{"compound": "spinel MgMn2O4", "space_group": "I41/amd, No. 141", "method": "PBE+U", "volume [Å³ per atom]": 11.4, "lab value": "volume 10.88 Å³/atom (diffraction)"}
{"compound": "NdPtSn", "space_group": "P-62m, No. 189", "method": "GGA-PBE", "formation energy [eV per atom]": -1.04}
{"compound": "Zn3H2Cl4", "space_group": "Fdd2", "method": "r²SCAN", "density [g/cm³]": 2.54, "cohesive energy [eV/atom]": 2.48}
{"compound": "BeCN2", "space_group": "I-4m2, No. 119", "method": "r²SCAN", "volume [Å³ per atom]": 9.5}
{"compound": "CsTe2V", "space_group": "C2/c, No. 15", "method": "r2SCAN+rVV10", "theoretical band gap [eV]": 0.00}
{"compound": "Cl8Na2Ti3", "space_group": "R-3m, No. 166", "method": "r²SCAN", "net magnetic moment [μB per atom]": 0.00}
{"compound": "MgSO4·H2O", "space_group": "C2/c", "method": "HSE", "theoretical band gap [eV]": 7.62}
{"compound": "CdMgS4Si", "space_group": "I-4, No. 82", "method": "r²SCAN", "net magnetic moment [μB per atom]": 0.00}